{"formula": "GaIn₃N₄", "sg": "P-43m", "xc": "MACE-MPA-0 (machine-learned potential)", "V/N [Å³ per atom]": 15}
{"formula": "CuCaBaGe", "sg": "R3m", "xc": "HSE06", "V/N [Å³ per atom]": 34}
{"formula": "Sn4SSeTe2", "sg": "R-3m", "xc": "PBEsol", "V/N [Å³ per atom]": 28}
{"formula": "NbSe2I2", "sg": "C2/m", "xc": "PET-OMAD-S+D3(BJ) (machine-learned potential)", "remark": "doubtful: it relaxed to a cell whose proportions differ from the given one's by over 8%", "V/N [Å³ per atom]": 26}
{"formula": "MgSiPSb", "sg": "I2₁2₁2₁", "xc": "HSE06", "V/N [Å³ per atom]": 25}
{"formula": "Ca₄AsSbO", "sg": "I4mm", "case": "ε_biax = +0.8% in the (100) plane", "xc": "r2SCAN+D3(BJ)", "V/N [Å³ per atom]": 24}
{"formula": "In₂Zr₄BC", "sg": "P-3m1", "xc": "MACE-MPA-0 (machine-learned potential)", "V/N [Å³ per atom]": 19}
{"formula": "In₂ZnLaMg", "sg": "I4mm", "xc": "SevenNet-0 (machine-learned potential)", "V/N [Å³ per atom]": 25}
{"formula": "Ca2SSe", "sg": "P4/mmm", "case": "-1.5% biaxial strain in the (001) plane", "xc": "PBEsol", "V/N [Å³ per atom]": 23}
{"formula": "W₅Mo₃", "sg": "Cmmm", "xc": "r²SCAN", "V/N [Å³ per atom]": 16}
{"formula": "cubic ZrBaO₃", "xc": "r²SCAN", "V/N [Å³ per atom]": 15, "experiment": "volume = 14.73 Å³/atom (diffraction)"}
{"formula": "CdZnGeSe4", "sg": "I-4", "case": "+1.2% uniaxial strain along [100]", "xc": "r²SCAN", "V/N [Å³ per atom]": 26}
{"formula": "wurtzite BeO", "sg": "P63mc", "case": "+1% biaxial strain in the (10-10) plane", "xc": "r²SCAN", "V/N [Å³ per atom]": 7, "experiment": "unstrained BeO (P63mc): volume = 6.90 Å³/atom (diffraction)"}
{"formula": "Bi₂O₂Se", "sg": "I4/mmm", "xc": "N12", "V/N [Å³ per atom]": 18, "experiment": "volume = 18.49 Å³/atom (diffraction)"}
{"formula": "SnIrCa", "sg": "P4/nmm", "case": "external pressure of 6 GPa", "xc": "rev-vdW-DF2", "V/N [Å³ per atom]": 22}
{"formula": "Pd₂SrP₂", "sg": "I4/mmm", "xc": "SOGGA", "V/N [Å³ per atom]": 17, "experiment": "volume = 17.48 Å³/atom (diffraction)"}
{"formula": "cubic double perovskite TaAlSr₂O₆", "case": "external pressure of 2 GPa", "xc": "MACE-MPA-0 (machine-learned potential)", "V/N [Å³ per atom]": 12}
{"formula": "AgPtTi₄", "sg": "P4/mmm", "xc": "BEEF-vdW", "V/N [Å³ per atom]": 17}
{"formula": "LiTi", "sg": "P4/nmm", "xc": "PET-MAD-S 1.6 (machine-learned potential)", "remark": "doubtful: it relaxed to a cell whose proportions differ from the given one's by over 8%", "V/N [Å³ per atom]": 19}
{"formula": "Ti3TaAl4", "sg": "C2/m", "xc": "r2SCAN+SOC", "V/N [Å³ per atom]": 16}
{"formula": "CuNaS", "sg": "P4/nmm", "xc": "HSE06", "V/N [Å³ per atom]": 17}
{"formula": "SnTi₃O₈", "sg": "C222", "xc": "PET-OMat-S (machine-learned potential)", "V/N [Å³ per atom]": 12}
{"formula": "TiSiS₄", "sg": "I4₁/amd", "xc": "PET-OMat-S (machine-learned potential)", "V/N [Å³ per atom]": 20}
{"formula": "Sc2TaZn6", "sg": "P6/mmm", "xc": "r²SCAN", "V/N [Å³ per atom]": 16}